PET-OMat-S (machine-learned potential) gives KRu4O8 [I4/m] (-0.5% uniaxial strain along [001]) a V/N of 12 Å^3/atom. As measured, unstrained KRu4O8 (I4/m) has a volume of 11.72 Å³/atom (diffraction). PET-OMAD-S (machine-learned potential) gives Cu₃Zn₂Al₅ [Cm, No. 8] (-1.2% uniaxial strain along [001]) a V/N of 14 Å^3/atom. SevenNet-0 (machine-learned potential) predicts that ordered Hf₀.₅Zr₀.₅WNb [Imm2, No. 44] has a V/N of 20 Å^3/atom. DFT (PBE) gives Zr₆CN₃ [R3, No. 146] (+1.5% uniaxial strain along [0001]) a V/N of 15 Å^3/atom. r2SCAN meta-GGA predicts that Ga4P3Sb [Cm] has a V/N of 22 Å^3/atom. DFT (PBEsol) gives MnGa₄ [Im3̄m, No. 229] a V/N of 17 Å^3/atom. DFT (PBE) predicts that NaInTe₂ [I4/mcm, No. 140] has a V/N of 33 Å^3/atom. In the lab, it shows a volume of 31.53 Å³/atom (diffraction). DFT (PBE) predicts that MnFe₆Co [P4/mmm, No. 123] (-1.5% biaxial strain in the (001) plane) has a V/N of 11 Å^3/atom. DFT (PBEsol) gives GeSc₂Se₂Te₂ [Imm2, No. 44] (-1% uniaxial strain along [010]) a V/N of 25 Å^3/atom. DFT (PBEsol) gives SnGeS4 [I-4] (+2.4% uniaxial strain along [100]) a V/N of 26 Å^3/atom. PET-OMat-S (machine-learned potential) predicts that tetragonal dimolybdenum nitride (-1.5% biaxial strain in the (001) plane) has a V/N of 12 Å^3/atom. Measurements on unstrained Mo2N (I41/amd) find a volume of 11.76 Å³/atom (diffraction). MACE-MPA-0 (machine-learned potential) gives ScHf₂Nb [Pmm2, No. 25] a V/N of 21 Å^3/atom. revPBE+D3 predicts that InAlO3 [Cm] has a V/N of 11 Å^3/atom. DFT (PBE) predicts that Y₂Fe₅Ni₅ [Amm2, No. 38] (+1% biaxial strain in the (001) plane) has a V/N of 14 Å^3/atom. DFT-LDA gives GeSi11 [P3m1] a V/N of 20 Å^3/atom. SevenNet-0 (machine-learned potential) gives tin(IV) oxide (SnO₂) [Fddd, No. 70] a V/N of 23 Å^3/atom. When SnO2 (P42/mnm) is measured, the volume is 11.92 Å³/atom (diffraction). DFT (PBE) gives Mg3Ga2N4 [C2/c] a V/N of 12 Å^3/atom. MACE-MPA-0 (machine-learned potential) gives YTiO₂S [P4/mmm, No. 123] a V/N of 15 Å^3/atom. PET-MAD-S 1.6 (machine-learned potential) predicts that PdCo₃GeSi₃ [R3, No. 146] (+1% biaxial strain in the (0001) plane) has a V/N of 12 Å^3/atom. PET-MAD-S 1.6 (machine-learned potential) gives GaAlAs2 [Cm] a V/N of 23 Å^3/atom. MACE-MPA-0 (machine-learned potential) gives BiP₃Se₂Te₄ [Imm2, No. 44] a V/N of 26 Å^3/atom. r2SCAN meta-GGA gives C7Si [P3m1] a V/N of 7 Å^3/atom. DFT-LDA predicts that ordered Mg₀.₅Cd₀.₅Sc₂Al [R3̄m, No. 166] (-3% biaxial strain in the (10-10) plane) has a V/N of 19 Å^3/atom. DFT (PBEsol) gives AgCu₅Al₆ [Pmmm, No. 47] a V/N of 14 Å^3/atom. DFT-LDA predicts that B1 calcium monoselenide has a V/N of 24 Å^3/atom. rigid-ion Morse (force field) gives wurtzite zinc monoxide [P6₃mc, No. 186] a V/N of 12 Å^3/atom. When it is measured, the volume is 11.90 Å³/atom (298 K, diffraction). AM05 gives ordered Cd₀.₅Zn₀.₅S [P3m1, No. 156] a V/N of 22 Å^3/atom. DFT (PBEsol) predicts that rock salt yttrium monoantimonide [Fm3̄m, No. 225] has a V/N of 29 Å^3/atom. In experiments on it, the volume is 29.28 Å³/atom (diffraction). DFT (PBEsol) predicts that VNbSe₄ [Cmmm, No. 65] (-1% biaxial strain in the (001) plane) has a V/N of 21 Å^3/atom. PET-MAD-S 1.6 (machine-learned potential) predicts that Ti₃VB₄ [Pm, No. 6] (+3% biaxial strain in the (001) plane) has a V/N of 11 Å^3/atom. PET-OMAD-S (machine-learned potential) predicts that ordered Ba₂MgInSi₁.₅Ge₀.₅ [Fmm2, No. 42] (-0.5% uniaxial strain along [001]) has a V/N of 30 Å^3/atom. DFT (PBEsol) gives ordered Ta₀.₅Nb₀.₅P [Imm2, No. 44] a V/N of 16 Å^3/atom.